Computed values

Formula & Symmetry & System & experiment & Theory & IP [eV] \\
\hline
wurtzite BN & - & (11$\bar{2}$0)-oriented surface, 11.5 Å slab & - & DFT (PBE) & 6.70 \\
orthorhombic GeS & No. 62 & two-dimensional (2D) nanosheet, 2 layers thick & GeS (orthorhombic (GeS-type, Pnma)): ionisation energy 5.7 eV (photoemission) & DFT (r2SCAN) & 5.12 \\
PtS2 & - & neutral S-on-Pt antisite in a sheet, 36-atom cell & - & revPBE & 5.51 \\
KNa2AsO4 & I-42m & (100) surface, 11.5 Å film & - & r2SCAN+D3(BJ)-ATM & 6.57 \\